DFT results

Compound & Space group & Case & Functional & Remark & Calculated band gap [eV] & experiment \\
\hline
(100)-oriented CsRbCaCl$_{4}$ surface & I4mm & slab thickness = 13.3 Å & vdW-DF-C09 & - & 4.8 & - \\
Cu$_{4}$SnSiS$_{6}$ & Cm & - & HSE12 & - & 1.2 & Cu2Sn0.5Si0.5S3 (alloy, Cc): band gap 1.4 eV \\
SrMgZnGe$_{2}$ & I$\bar{4}$m2 & - & DFT (r2SCAN) & - & 0.0 & - \\
BaCu2Se2 & Pnma & - & hybrid DFT (HSE06) & - & 1.8 & band gap 1.63 eV (diffuse reflectance) \\
SrPtF6 & R-3m & - & r2SCAN-L & - & 2.8 & - \\
(100)-oriented Mg$_{2}$AgGaSe$_{4}$ surface & I$\bar{4}$2m & slab thickness = 14.9 Å & hybrid DFT (HSE06) & - & 1.8 & - \\
(10$\bar{1}$0)-oriented Fe$_{3}$Al$_{2}$Si surface & P6$_{3}$/mmc & slab thickness = 8.3 Å & hybrid DFT (HSE06) & - & 0.0 & - \\
RbNaTlBi & R3m & - & DFT (PBEsol) & - & 0.4 & - \\
(100)-oriented YPd$_{2}$Si surface & Pnma & slab thickness = 3.6 Å & hybrid DFT (HSE06) & - & 0.0 & - \\
BaSrLa2CoTe2O12 & R3 & - & B3PW91 & - & 4.3 & - \\
Sc$_{2}$Al$_{3}$Ge$_{2}$ & - & slab model of the (100) surface, film thickness ~10 Å, plane indexed on the ordered lattice & hybrid DFT (HSE06) & - & 0.0 & - \\
La$_{4}$PtNiPd$_{2}$ & Pmm2 & - & optB88-vdW & - & 0.0 & - \\
SrAuCuGe$_{2}$ & I$\bar{4}$m2 & - & HSEsol & - & 0.0 & - \\
(100)-oriented SrCu$_{2}$As$_{2}$ surface & P4/nmm & slab thickness = 4.2 Å & hybrid DFT (HSE06) & - & 0.0 & bulk SrCu2As2 (I4/mmm): band gap 0 eV (metallic, no gap) \\
(110)-oriented Pd$_{3}$AuZn$_{4}$ surface & P4/mmm & slab thickness = 6.1 Å & DFT (PBEsol) & - & 0.0 & - \\
La6Hf2Sc & Immm & - & DFT (r2SCAN) & - & 0.0 & - \\
Lu$_{2}$VBiO$_{8}$ & I$\bar{4}$ & - & DFT (r2SCAN) & - & 2.1 & - \\
(010)-oriented IrNiGe$_{2}$ surface & Pmc2$_{1}$ & slab thickness = 11.9 Å & hybrid DFT (HSE06) & - & 0.0 & - \\
USiO$_{4}$ & I4$_{1}$/a & - & MVS & doubtful & 0.0 & - \\
(110)-oriented HgSe surface & Pmn2$_{1}$ & slab thickness = 7.8 Å & DFT (PBEsol) & - & 0.8 & bulk HgSe (F-43m): band gap 0.0 eV (zero-gap material) \\
Ba$_{2}$SrMg$_{2}$As$_{4}$ & C2/m & - & Hartree-Fock & - & 5.8 & - \\
Sc$_{2}$Te$_{3}$ & Fddd & - & DFT (r2SCAN) & - & 0.4 & - \\
(010)-oriented Ca$_{4}$AuSnN$_{2}$ surface & Amm2 & slab thickness = 5.2 Å & hybrid DFT (HSE06) & - & 0.0 & - \\
(100)-oriented Y$_{4}$Sc$_{3}$ surface & I4/mmm & slab thickness = 8.5 Å & hybrid DFT (HSE06) & - & 0.0 & - \\